Computed values

| Formula | Symmetry | Case | Theory | Remark | Result | measured |
|---|---|---|---|---|---|---|
| TiSn3S3Se5 | P3m1 | - | MACE-MPA-0+D3(BJ) (machine-learned potential) | without LO-TO splitting | highest optical phonon frequency at Γ 319 cm⁻¹ | - |
| intermetallic Re3Ga | Cmcm, orthorhombic | under an applied pressure of 6 GPa | DFT-r2SCAN | - | density of electronic states g(E) within roughly 0.2 eV on either side of the Fermi level 0.537 states/eV per atom | - |
| zirconium titanium nitride ZrTiN2 | P4/mmm, tetragonal | - | DFT-PBEsol | - | density of electronic states g(E) within roughly 0.4 eV on either side of the Fermi level 0.392 states/eV per atom | - |
| InGa3P2Sb2 | R3m, rhombohedral | - | SevenNet-0 (machine-learned potential) | - | B0 47 GPa | - |
| intermetallic MoPtNi | Imm2, orthorhombic | +1% strain applied along the [001] axis | DFT-PBEsol | - | lattice parameter a 2.696 Å; lattice constant b 3.731 Å; cell length c 8.062 Å; D_calc 14.32 g/cm³; avg. NN distance rNN 2.627 Å; distance from platinum to the closest atom in its first coordination shell 2.628 Å | - |
| Al2NP | P-4m2, tetragonal | - | DFT-PBEsol | - | lowest Γ-point phonon frequency excluding acoustic modes (imaginary reported as negative) 210.1 cm⁻¹ | - |
| Ge2Sc2Te5 | P-3m1, trigonal | ordered P-3m1 structure with 14% unlike-atom pairs | PET-OMat-S (machine-learned potential) | doubtful: it includes the strain energy of another functional's geometry | formation enthalpy -0.69 eV per atom | - |
| CaBe2CS | P3m1 | - | revPBE | - | calculated energy band gap 1.30 eV | - |
| T2-MgAl2C2 | P-3m1, trigonal | -1.2% isotropic strain within the (0001) plane | GW (G0W0 from PBE) | - | calculated energy band gap 2.44 eV | - |
| scandium silver iodide ScAgI4 | P2/m, monoclinic | - | PET-OMat-S+D3(BJ) (machine-learned potential) | - | VRH shear modulus G 8.87 GPa; VRH-averaged elastic modulus E 22.92 GPa; Poisson's ratio νH in the Hill approximation 0.292 | - |
| TiSiC2 | P63mc, hexagonal | -1.6% isotropic strain within the (11-20) plane | PET-MAD-S 1.6+D3(BJ) (machine-learned potential) | - | V/N 11.3 Å3/atom | - |
| Ga4P2AsSb | P1, triclinic | at the lattice parameters of In4P2AsSb | DFT-PBEsol | - | lowest Γ-point phonon frequency excluding acoustic modes (imaginary reported as negative) 61.42 cm⁻¹ | - |
| GePb4C | P3m1, trigonal | - | DFT-r2SCAN | - | formation enthalpy 0.53 eV per atom | - |
| molybdenum zirconium titanium nitride Mo2Zr2TiN5 | R-3m, rhombohedral | - | MACE-MPA-0 (machine-learned potential) | - | c44 143.4 GPa; Poisson's ratio νH in the Hill approximation 0.335; vL (polycrystal) 7.033 km/s; isotropic aggregate VS 3.506 km/s; ΘD (elastic) 525.7 K | - |
| LaFeO3 | P3m1 | - | DFT (LDA) | doubtful: it includes the strain energy of another functional's geometry | formation enthalpy -2.22 eV per atom | LaFeO3 (Pnma): formation enthalpy -2.801 eV/atom (compiled experimental thermochemistry) |
| strontium titanium ruthenium oxide Sr2TiRuO6 | P4/mmm, tetragonal | under an applied pressure of 4.5 GPa | PET-OMat-S (machine-learned potential) | - | V/N 12.0 Å3/atom | - |
| Sr2TiFeO6 | Fm-3m | - | DFT-r2SCAN | - | V/N 11.6 Å3/atom | - |
| PdTeSe | C2/m | -1.5% uniaxial strain along [010] | PET-OMat-S (machine-learned potential) | - | V/N 22.8 Å3/atom | - |
| scandium vanadium zinc oxide ScV3ZnO8 | Cc, monoclinic | - | PBE+U | - | V/N 11.5 Å3/atom | - |
| iridium platinum palladium silicide IrPtPd2Si4 | Pm, monoclinic | - | LAK | - | density of electronic states g(E) within roughly 0.2 eV on either side of the Fermi level 0.215 states/eV per atom | - |
| BiSbS3 | R3m | - | vdW-DF-cx | - | V/N 24.9 Å3/atom | - |
| CaMgAsI | Pmm2 | +1.5% biaxial strain in the (001) plane, other dimensions held | PBE+D3 | - | ΔE vs. the undeformed cell 2.805 meV/atom; avg. in-plane stress (+ = tension) 0.842 GPa | - |
| TiSiO4 | Cmmm, orthorhombic | under an applied pressure of 5 GPa | DFT-PBEsol | - | lattice parameter a 6.195 Å; lattice constant b 6.246 Å; cell length c 2.774 Å; D_calc 4.330 g/cm³; avg. NN distance rNN 1.814 Å | - |
| Li2NbBiO6 | R-3 | - | DFT-PBEsol | - | V/N 11.2 Å3/atom | - |